CoNiCuAl₃ in Pm, -1.5% (010) biaxial strain
functional: GGA-PBE
magnetization M: 0.10 μB/atom

Gd₄PtPb in F4̄3m
functional: PBE+U
magnetization M: 5.04 μB/atom

CoFe in I4₁/amd
functional: GGA-PBE
magnetization M: 1.99 μB/atom
expt.: CoFe (ordered CsCl type, Pm-3m): saturation moment per atom 2.5 μB (298 K, atomically ordered, approximate value)

Fe3Ge in Fm-3m
functional: RPBE
magnetization M: 1.54 μB/atom
expt.: saturation moment per atom 1.323 μB (saturation magnetisation)

Li₂MnF₆ in P3̄1c, uniaxial strain ε = +4.5% along [0001]
functional: PBEsol+U
magnetization M: 0.33 μB/atom

VHfTaSe₆ in P3m1
functional: PBE+D3(BJ)
magnetization M: 0.12 μB/atom

MnPbSTe in R3m
functional: GGA-PBE
remark: not the ground state
magnetization M: 1.25 μB/atom

La2FeAlO6 in P4/mmm
functional: GGA-PBE
remark: doubtful
magnetization M: 0.24 μB/atom

Ni₂Ge in P6₃/mmc, in the unit cell of Pt₂Ge
functional: GGA-PBEsol
magnetization M: 0.00 μB/atom

tetragonal perovskite SrRuO₃ in I4/mcm, uniaxial strain ε = +2.4% along [100]
functional: AM05
magnetization M: 0.31 μB/atom
expt.: SrRuO3 (Pnma): net moment 0.324 μB/atom (roughly, extrapolated to 0 K, by SQUID magnetometry, on a single crystal)

K₂InMnF₆ in Fm3̄m
functional: PBE+U
magnetization M: 0.44 μB/atom

CrNbF6 in I4/mmm, +4.5% biaxial strain in the (001) plane
functional: PBE+U
magnetization M: 0.38 μB/atom

CoCu in Pm3̄m, at 10 GPa
functional: GGA-PBEsol
magnetization M: 0.71 μB/atom

TiMnSn₄ in P6₂22
functional: GGA-PBE
magnetization M: 0.42 μB/atom

Mn6SiSnC2 in P4/mmm, +2.4% biaxial strain in the (001) plane
functional: GGA-PBEsol
magnetization M: 0.59 μB/atom

Cs₄V₅O₁₂ in P3̄m1
functional: PBE+U
magnetization M: 0.24 μB/atom

ReMoSSe₃ in P3m1
functional: r2SCAN meta-GGA
magnetization M: 0.16 μB/atom

cubic perovskite LaFeO₃, at 2 GPa
functional: TPSS
magnetization M: 0.56 μB/atom
expt.: LaFeO3 (orthorhombic perovskite, Pnma) at ambient pressure: saturation moment per atom 0.0088 μB (single crystal, in a saturating field, weak ferromagnetic moment of canted antiferromagnet, bulk)

BaMn₃Sn₆ in Cmcm
functional: GGA-PBE
magnetization M: 0.24 μB/atom

cubic perovskite SrCoO₃, (001)-plane biaxial strain: +1%, cell clamped out of plane
functional: RPBE
magnetization M: 0.48 μB/atom
expt.: unstrained SrCoO3 (cubic perovskite, Pm-3m): saturation moment per atom 0.5 μB

Pb₂FeNbO₆ in P4/mmm, +0.8% (001) biaxial strain
functional: GGA-PBEsol
magnetization M: 0.34 μB/atom

CoNiB in Ima2, -0.8% (001) biaxial strain
functional: GGA-PBEsol
magnetization M: 0.09 μB/atom

TaCoGe in P4/nmm, in the unit cell of TaPdGe
functional: GGA-PBE
magnetization M: 0.27 μB/atom

Ti2NbVS8 in Pmmm, +4.5% shear strain between [010] and [100]
functional: HSE06 hybrid DFT
magnetization M: 0.12 μB/atom

TiScO₃ in R3c
functional: GGA-PBEsol
magnetization M: 0.18 μB/atom

Heusler MnCo₂Si in Fm3̄m
functional: r2SCAN meta-GGA
magnetization M: 1.25 μB/atom
expt.: saturation moment per atom 1.225 μB

fcc Co
functional: GGA-PBE
magnetization M: 1.61 μB/atom
expt.: saturation moment per atom 1.7 μB (fcc, bulk phase value)

Ca2IrNiO6 in P21/c
functional: r2SCAN meta-GGA
magnetization M: 0.05 μB/atom

K₂VCrF₈ in P2/c
functional: PBE+U
magnetization M: 0.42 μB/atom

CrCuSeTe in P3m1
functional: DFT-LDA
magnetization M: 0.76 μB/atom

Ba2TiMoS6 in P-3m1
functional: DFT-LDA
magnetization M: 0.00 μB/atom

GdYPt2Sn2 in R3m, on the lattice of GdYPt2Bi2
functional: GGA-PBEsol
magnetization M: 1.25 μB/atom